First-principles data

r2SCAN+rVV10 gives C10H3Br2Cl2IN2 [P1] (at 2 GPa) a computed Eg^dir of 3.135 eV. PBEsol predicts that orthorhombic ScTe2 [Immm] (+1.5% uniaxial deformation along [010], cell otherwise fixed) (remark: doubtful) has an E_strain of 2.383 meV/atom. r2SCAN predicts that tetragonal Ga2BeTe4 [I-4] has a computed Eg^dir of 1.507 eV. GW (G₀W₀@r2SCAN) predicts that SrLaGaO4 [I4mm] (on the lattice of SrLaAlO4) has a computed band gap Eg of 4.96 eV. HSE06 predicts that hexagonal GaRe2C [P-6m2] (remark: doubtful: it includes the strain energy of another functional's geometry) has a ΔE (vs. P63/mmc phase) of -181.3 meV/atom. GLLB-SC gives tetragonal AlBN2 [P-4m2] (under biaxial strain of -1.5% in the (110) plane) a computed Eg^dir of 5.119 eV. optB88-vdW gives triclinic CoCuCl3I [P1] a magnetic moment of 0.66 μB/atom. r2SCAN predicts that Ta7Ni [Im-3m] has a volume of 17.1 Å³ per atom. MACE-MPA-0 (machine-learned potential) predicts that hexagonal La2RbKO4 [P-6m2] (remark: without LO-TO splitting) has a maximum zone-center phonon frequency (no LO-TO splitting) of 467 cm-1. r2SCAN+rVV10 gives monoclinic C8H32B6CrO2 [P21/c] (4.5 GPa) (remark: not the ground state; doubtful: the run may have ended in a false, metastable or unconverged electronic or spin state) a hole effective mass (harmonic mean over directions) of 7.719 m₀ and a maximum site-projected spin moment of 1.591 Bohr magnetons. CHGNet 0.3.0 (machine-learned potential) gives cubic Cs2AgBiBr6 (cesium silver bismuth bromide) [Fm-3m] (under biaxial strain of +1% in the (111) plane) a volume of 38.0 Å³ per atom. r2SCAN predicts that trigonal Co7Cu2Ru3 [P3m1] (keeping the Ru3Al2Co7 lattice) has a N(E) within ~0.4 eV of EF of 0.885 states/eV per atom, a spin polarisation in the vicinity of the Fermi level of -34.98 % and a maximum site-projected spin moment of 1.883 Bohr magnetons. MACE-MPA-0+D3(BJ) (machine-learned potential) predicts that tetragonal Ba2OTe [P4/nmm] (under biaxial strain of -2% in the (001) plane) has a volume of 30.9 Å³ per atom. Experiment gives unstrained Ba2OTe (P4/nmm) a volume of 31.49 Å³/atom (200 K, diffraction). r2SCAN predicts that Ni9ZnBi2 [P4/mmm] has a mass density of 11.01 g/cc, a mean NN distance of 2.550 Å, a unit cell dimension a of 3.730 Å, a cell length c of 10.97 Å and an average distance from the Bi site to its 12 nearest neighbors of 2.668 Å. PET-OMat-S (machine-learned potential) predicts that MgHg3STe3 [R3m] has a ΔHf of -0.30 eV/atom. PBEsol+DMFT predicts that CrHfCN [Imma] has a largest local d moment surviving at long times in the paramagnet of 2.556 Bohr magnetons and a largest instantaneous d-electron local moment of 2.930 Bohr magnetons.